First-principles data

M06 run on Mg2SiO4 [Cmc2_1] finished: calculated widest gap near the Fermi level = 7.848 eV, calculated gap between filled and empty levels = 7.848 eV; vs experiment: Mg2SiO4 (forsterite, Pnma): band gap = 8.8 eV
HSE run on Mg2Cd2SeTe3 [C2], substitutional iodine impurity at the tellurium site (site 2 of 3), substituted fraction x = 1/12 finished: calculated widest gap near the Fermi level = 1.956 eV, calculated gap between filled and empty levels = 0.000 eV
r²SCAN run on HgZn5Te6 [P3m1] finished: calculated widest gap near the Fermi level = 0.910 eV, calculated gap between filled and empty levels = 0.910 eV
HSE run on Hf2Ni2AlSb [Fdd2] finished: calculated widest gap near the Fermi level = 0.661 eV, calculated gap between filled and empty levels = 0.661 eV
HSE06+SOC run on Bi2OS2 [P4/nmm] finished: calculated widest gap near the Fermi level = 1.006 eV, calculated gap between filled and empty levels = 1.006 eV; vs experiment: optical gap = 0.99 eV (from a Tauc plot that assumes a direct transition, at an unstated temperature, by diffuse reflectance, on a powder)
HSE run on B4P2AsSb [Pmm2], substitutional germanium impurity at the boron site (next to 2 P and 2 Sb), substituted fraction x = 1/16 finished: calculated widest gap near the Fermi level = 0.619 eV, calculated gap between filled and empty levels = 0.000 eV
r²SCAN run on CdZn2STe2 [Imm2] finished: calculated widest gap near the Fermi level = 1.172 eV, calculated gap between filled and empty levels = 1.172 eV
HSE run on monoclinic ZnAs2 finished: calculated widest gap near the Fermi level = 0.964 eV, calculated gap between filled and empty levels = 0.964 eV; vs experiment: band gap = 0.9 eV (298 K)
r²SCAN run on UH2O4 [Cmce], substitutional neptunium impurity at the uranium site, substituted fraction x = 1/8 (remark: doubtful) finished: calculated widest gap near the Fermi level = 1.190 eV
TPSSh run on In3Ga5P7Sb [Pm], substitutional titanium impurity at the indium site (site 2 of 3), substituted fraction x = 1/6 finished: calculated widest gap near the Fermi level = 0.922 eV, calculated gap between filled and empty levels = 0.922 eV, net spin moment of the cell = 1 μB, largest spin moment on one atom = 0.787 μB
HSE run on BiTaO4 [P-1], Li substituting for Bi (site 2 of 2), 1 in 4 finished: calculated widest gap near the Fermi level = 2.168 eV, calculated gap between filled and empty levels = 1.807 eV; vs experiment: undoped BiTaO4 (P-1): band gap = 2.77 eV (powder, UV-visible diffuse reflectance)
PBE0 run on In2Ga2AsSb3 [Pm] finished: calculated widest gap near the Fermi level = 0.474 eV, calculated gap between filled and empty levels = 0.474 eV